Calculated properties

| crystal | space group | system | theory | remark | result | lab value |
|---|---|---|---|---|---|---|
| tetragonal Mg3ZnO4 | P4/mmm, no. 123 | - | DFT (PBEsol) | - | computed E_gap 2.5 eV | - |
| SnGe2STe2 | P3m1 | at 2 GPa | hybrid DFT (HSE06) | - | computed E_gap 0.7 eV | - |
| rhombohedral GaAlN2 | R3m, no. 160 | uniaxially strained by +0.5% along [11-20] | DFT (PBEsol) | - | strain energy Es 0.235 meV atom⁻¹; uniaxial tensile stress (negative in compression) 1.455 GPa | - |
| tetragonal Mg2CdZnO4 | P-4m2, no. 115 | under an applied pressure of 8 GPa | hybrid DFT (HSE06) | - | computed smallest valence-to-conduction band gap at the same k-point 3.052 eV | - |
| Ta6O | C2/m | -2.4% biaxial strain in the (001) plane | DFT (PBEsol) | - | V/N 16 Å³/atom | - |
| 1T-PdSe2 | - | - | PET-OMat-S (machine-learned potential) | without LO-TO splitting | ω_max(Γ) 223 cm⁻¹ | PdSe2 (orthorhombic puckered pentagonal layered, Pbca): highest zone-centre phonon 271.5 cm⁻¹ (300 K, Raman) |
| tetragonal CoSn2 | I4/mcm, no. 140 | - | DFT (r2SCAN) | - | a-axis length 6.311 Å; unit-cell edge length c 5.428 Å; mass per unit volume 9.106 g/cm3; average nearest-neighbor distance 2.715 Å; Co–neighbour distance averaged over the 10 closest atoms 2.715 Å | a = 6.36 Å (tI12) |
| orthorhombic SrNi2Si | Pmmn, no. 59 | - | DFT (r2SCAN) | - | DOS near EF (about ±0.2 eV) 0.381 states/eV per atom | - |